First-principles data

DFT (r2SCAN) run on HfTa2Nb5 (space group P4/mmm, No. 123), spin-paired calculation finished: ΔE_f = 0.0 eV per atom
r2SCAN+rVV10 run on zinc-blende CdS (space group F-43m, No. 216) finished: ΔE_f = -0.8 eV per atom [measured: formation enthalpy = -147.6 kJ/mol (powder, 298 K, oxide melt drop solution calorimetry)]
r2SCAN+rVV10 run on CsDyCdSe3 (space group Cmcm, No. 63) finished: ΔE_f = -1.6 eV per atom
DFT (r2SCAN) run on TiO2 (space group Pbcn, No. 60) finished: ΔE_f = -3.3 eV per atom [measured: TiO2 (phase not stated): formation enthalpy = -944.7 kJ/mol, or -3.264 eV/atom (298 K)]